Hf2Mo2C3 (R3m)
functional: PBEsol
density of states within about 0.2 eV of the Fermi level: 0.505 states/eV per atom

NiVGe (I4/mmm), on the lattice of TiVGe
functional: LDA
density of states within about 0.2 eV of the Fermi level: 0.958 states/eV per atom

CuCrNb4B4 (P4/m)
functional: WC
density of states within about 0.2 eV of the Fermi level: 0.253 states/eV per atom

Sc4SbTe4 (C2/m), -2% uniaxial strain along [001]
functional: HISS
density of states within about 0.2 eV of the Fermi level: 0.245 states/eV per atom
energy relative to the unstrained cell: 2.318 meV/atom
uniaxial stress, positive in tension: -1.367 GPa

Bi3Sb2S2 (C2/m)
functional: PBEsol
density of states within about 0.2 eV of the Fermi level: 0.323 states/eV per atom

AgMoCa2O6 (C2/m)
functional: r2SCAN
density of states within about 0.2 eV of the Fermi level: 0.351 states/eV per atom

CoHf2Si2 (C2/m)
functional: r2SCAN
density of states within about 0.2 eV of the Fermi level: 0.599 states/eV per atom

Cu3Pd2Co2 (Imm2)
functional: r2SCAN
density of states within about 0.2 eV of the Fermi level: 0.572 states/eV per atom
spin polarisation near the Fermi level: -49.05 %
largest spin moment on one atom: 2.097 μB

InCoY (C2/m)
functional: LDA
density of states within about 0.2 eV of the Fermi level: 0.918 states/eV per atom

CuCo2CrN (P4/mmm), at the lattice parameters of CrCo2PdN
functional: BEEF-vdW
density of states within about 0.2 eV of the Fermi level: 0.777 states/eV per atom
spin polarisation near the Fermi level: -35.89 %
largest spin moment on one atom: 2.161 μB

Cr2MoVN4 (P-6m2), -0.75% biaxial strain in the (0001) plane
functional: HSE06
density of states within about 0.2 eV of the Fermi level: 0.326 states/eV per atom
energy relative to the unstrained cell: 2.539 meV/atom
mean in-plane stress, positive in tension: -6.065 GPa

Bi2InAg2 (P21/m)
functional: rMS-RPBEl
remark: doubtful
density of states within about 0.2 eV of the Fermi level: 0.425 states/eV per atom

Pb2CuBa (Cmcm), at the lattice parameters of BaCuSn2
functional: GAM
density of states within about 0.2 eV of the Fermi level: 0.512 states/eV per atom

Re3Ge (I4/mmm)
functional: r²SCAN-L
density of states within about 0.2 eV of the Fermi level: 1.156 states/eV per atom
mean Fermi velocity: 3.892 10⁵ m/s

Pt4CoAl5 (P4/mmm)
functional: r2SCAN
density of states within about 0.2 eV of the Fermi level: 0.311 states/eV per atom
spin polarisation near the Fermi level: 5.34 %
largest spin moment on one atom: 1.050 μB

V3Hf3GeSi2 (P-62m)
functional: LDA
density of states within about 0.2 eV of the Fermi level: 1.108 states/eV per atom
spin polarisation near the Fermi level: 27.14 %
largest spin moment on one atom: 0.288 μB

Fe2Sr3O5 (Cmmm)
functional: r2SCAN
density of states within about 0.2 eV of the Fermi level: 0.183 states/eV per atom
spin polarisation near the Fermi level: -40.10 %
largest spin moment on one atom: 3.464 μB
measured: Fe2Sr3O5 (Immm): ordered moment = 2.76 μB (for Fe, at 1.4 K, by neutron diffraction, on a powder)

NiAs-type SnIr, under 12 GPa pressure
functional: LDA
density of states within about 0.2 eV of the Fermi level: 0.349 states/eV per atom
mean Fermi velocity: 8.562 10⁵ m/s

Cd3BN3 (P4/mmm)
functional: LDA
density of states within about 0.2 eV of the Fermi level: 0.079 states/eV per atom

Al5NiPtRu3 (P4mm)
functional: HSE06
density of states within about 0.2 eV of the Fermi level: 0.221 states/eV per atom

Pt2CoTi2Si4 (P-3m1)
functional: LDA
density of states within about 0.2 eV of the Fermi level: 0.548 states/eV per atom

Ni2Co3Ru (Amm2)
functional: PBEsol
density of states within about 0.2 eV of the Fermi level: 1.200 states/eV per atom
spin polarisation near the Fermi level: -28.51 %
largest spin moment on one atom: 1.507 μB

IrSrBa2Se6 (Fm-3m)
functional: PBEsol+SOC
density of states within about 0.2 eV of the Fermi level: 1.054 states/eV per atom

Cu2O (P42/mnm)
functional: r2SCAN
density of states within about 0.2 eV of the Fermi level: 0.094 states/eV per atom

Sn2Pt4MgSr (R-3m), under uniaxial strain of +1.5% in the [0001] direction, other dimensions fixed
functional: r2SCAN
density of states within about 0.2 eV of the Fermi level: 0.331 states/eV per atom
energy relative to the unstrained cell: 1.394 meV/atom
uniaxial stress, positive in tension: 1.484 GPa

MgSnHfN (Cmcm)
functional: rVV10
density of states within about 0.2 eV of the Fermi level: 0.340 states/eV per atom

Ba3Al2In4 (C2/m), at 3 GPa
functional: r2SCAN
density of states within about 0.2 eV of the Fermi level: 0.453 states/eV per atom

Sc2O (I41/amd)
functional: OFR2
density of states within about 0.2 eV of the Fermi level: 0.660 states/eV per atom

Al2Co3 (R-3m)
functional: r2SCAN
density of states within about 0.2 eV of the Fermi level: 0.587 states/eV per atom
spin polarisation near the Fermi level: -38.37 %
largest spin moment on one atom: 1.261 μB

Bi2In2Au5Co (P3m1), under 0.5 GPa pressure
functional: BEEF-vdW
remark: doubtful
density of states within about 0.2 eV of the Fermi level: 0.499 states/eV per atom

LiCuAg3Zn4 (Imm2), +0.5% biaxial strain in the (010) plane
functional: optB88-vdW
density of states within about 0.2 eV of the Fermi level: 0.272 states/eV per atom

CuNi6Ru (P4/mmm)
functional: vdW-DF-cx
density of states within about 0.2 eV of the Fermi level: 1.605 states/eV per atom
spin polarisation near the Fermi level: -11.47 %
largest spin moment on one atom: 0.241 μB